[PBEsol] CdCaCu4Si2Te8 in Amm2: mean atomic volume = 28.1 Å³/atom
[PET-OMat-S (machine-learned potential)] Sn2Pb2SeS3 in Cm: mean atomic volume = 26.8 Å³/atom
[PBEsol] Cs2PoI6 in Fm-3m: mean atomic volume = 44.7 Å³/atom; vs experiment: volume = 45.52 Å³/atom (diffraction)
[HSE06] Zn3SeTe2 in Cc: mean atomic volume = 26.9 Å³/atom
[r²SCAN] GaAg2Y3 in C2/m: mean atomic volume = 23.6 Å³/atom
[PBEsol] Hg2ZnMgSTe3 in Amm2: mean atomic volume = 30.0 Å³/atom
[MACE-MPA-0 (machine-learned potential)] barium metatantalate (BaTa2O6) in C2/m: mean atomic volume = 16.1 Å³/atom
[SevenNet-l3i5 (machine-learned potential)] W3Nb2Ta in P4/mmm: mean atomic volume = 17.1 Å³/atom
[LDA] HfNiAs2 in P4/nmm: mean atomic volume = 15.2 Å³/atom
[PET-OMat-S (machine-learned potential)] Zn4AgCu2 in C2/m (remark: doubtful): mean atomic volume = 14.7 Å³/atom
[PBEsol] HgCd4O5 in I4/m: mean atomic volume = 13.3 Å³/atom
[PBEsol] InTi3 in Cmcm: mean atomic volume = 17.4 Å³/atom